Simulation summary

1. trigonal Na3ClF2 (space group P-3m1): r2SCAN+rVV10 electron effective mass 0.53 m_e
2. monoclinic InNbO4, external pressure of 4 GPa: hybrid DFT (HSE06) lattice constant a 4.819 Å, lattice constant b 5.739 Å, lattice constant c 5.106 Å, density 6.391 g/cm³, mean distance to the nearest neighbour 1.937 Å, shortest distance from O to its first shell of neighbours 1.866 Å [expt.: InNbO4 (P2/c): a = 4.836, b = 5.771, c = 5.144 Å (powder X-ray diffraction, on the paper's own axes)]
3. fluorite-type CoSi2, +3% biaxial strain parallel to (110): DFT (r2SCAN) density 4.948 g/cm³, mean distance to the nearest neighbour 2.312 Å, shortest distance from Si to its first shell of neighbours 2.312 Å, longest distance from Si to its first shell of neighbours 2.340 Å, strain normal to the (110) plane -2.985 % [expt.: unstrained CoSi2 (cubic, Fm-3m): density = 5 g/cm³]
4. cubic NbMnFeSn (space group F-43m): hybrid DFT (HSE06) (remark: without LO-TO splitting) highest zone-center phonon 296 cm-1
5. hexagonal AuMg5 (space group P-62m): hybrid DFT (HSE06) computed band gap 0.00 eV
6. triclinic TaNbTiSnS8 (space group P-1): vdW-DF-cx (remark: doubtful: it includes the strain energy of another functional's geometry) formation energy -1.03 eV/atom
7. irarsite (IrAsS) (space group P213): PET-MAD-S 1.6 (machine-learned potential) mean lattice thermal conductivity at 300 K 34.05 W/(m K), mean lattice thermal conductivity at 300 K with a single isotope of each element 34.36 W/(m K)
8. orthorhombic In5As2Sb3 (space group Imm2), -3% biaxial strain parallel to (001): DFT (r2SCAN) lowest optical phonon at the zone centre (negative if imaginary) 33.76 cm⁻¹
9. tetragonal Zr2VZn (space group P4/mmm): HISS+SOC density of states within about 0.2 eV of the Fermi level 0.549 states/eV per atom, mean Fermi velocity 3.204 10⁵ m/s
10. AcHgO6I (space group P312), +3% biaxial strain in the (10-10) plane: PET-MAD-S 1.6+D3(BJ) (machine-learned potential) volume 15.7 Å³/atom
11. trigonal RaCd2Sb2 (space group P-3m1): HISS+SOC computed band gap 0.49 eV
12. tetragonal LaCoPtAs2 (space group I-4m2): DFT (PBEsol) density of states within about 0.4 eV of the Fermi level 0.675 states/eV per atom, spin polarisation near the Fermi level -18.69 %, highest zone-centre vibration of the computed cell 238.6 cm⁻¹, largest spin moment on one atom 1.135 μB